The neutral H interstitial (Hᵢ) in NiAg₂Al₃ (space group No. 123) (24-atom supercell) was studied in LAK, where its mean density of states in a window of roughly ±0.4 eV centred on E_F equals 0.259 states/eV per atom. Within PBEsol, Ag₃Cu₃Sn₂ (space group No. 6) is found to have a mean density of states in a window of roughly ±0.4 eV centred on E_F of 0.260 states/eV per atom. An atomically thin sheet of MoSeTe (space group No. 186) (4 monolayers) was studied in r²SCAN (remark: doubtful), where its work function φ equals 3.38 eV. In experiments on YTaO4 (P2/c), the formation enthalpy is -2067 kJ/mol (M' monoclinic, powder, 298 K, oxide melt solution calorimetry with literature oxide enthalpies). Within LDA, M'-YTaO₄ (remark: doubtful: it includes the strain energy of another functional's geometry) is found to have a formation energy from the elements of -3.77 eV/atom. TiVSi₄(010) (space group No. 38) (6.9 Å thin film) was studied in PBEsol, where its work function φ equals 4.56 eV. The (11-20) surface of YSi2 (space group P6/mmm) (10.2 Å film) was studied in PET-MAD-S 1.6 (machine-learned potential), where its surface formation energy equals 0.70 J/m2. Within LDA, rutile HfO₂(001) (8.0 Å thin film) (remark: doubtful: it includes the strain energy of another functional's geometry) is found to have a surface formation energy of 2.52 J/m2. Within PBEsol, a neutral N self-interstitial (Nᵢ) in ZrTi₂N₃ (space group No. 164) (24-atom supercell) is found to have a mean density of states in a window of roughly ±0.4 eV centred on E_F of 0.348 states/eV per atom. Si₄C₂SnGe (space group No. 82) was studied in PBEsol, where its mean atomic volume equals 15.8 A^3/atom. Within PBEsol, MgZnV2F10 (space group C2) is found to have a net magnetization of 0.29 μ_B/atom. NiFe (space group No. 166) was studied in PBE, where its a equals 2.512 Å and its c equals 12.40 Å. Within PBEsol, a neutral Zn-site vacancy (VZn) in CdHgZnS₃ (space group No. 156) (24-atom supercell) (remark: doubtful: the moment doesn't fit the electron count, so bands are partly filled on this k-mesh) is found to have a net magnetic moment of the simulation cell (spin only) of 0.911 Bohr magnetons and a largest local spin magnetic moment μ_spin of 0.114 Bohr magnetons. A (110) slab of NiAl (approx. thickness 12 Å, Si instead of the outermost Al) was studied in PBE, where its average nearest-neighbor distance ⟨d_NN⟩ equals 2.461 Å, its thickness between the outermost atoms equals 10.12 Å and its distance from a substituent to the closest unsubstituted atom of the slab equals 2.414 Å. Within HSE06, SnSi₃(112̄0) (space group No. 156) (d_slab = 12.2 Å, hydrogen termination) is found to have an ionization potential (IP) of 4.76 eV. The (11-20) surface of K2ClBr (space group R-3m) (4.6 Å film) was studied in PBE, where its electron affinity equals 1.65 eV. Al₂PAs (space group No. 6) was studied in HSEsol, where its calculated largest E_g near the Fermi energy equals 1.914 eV and its calculated gap between the highest occupied and lowest unoccupied levels equals 1.914 eV.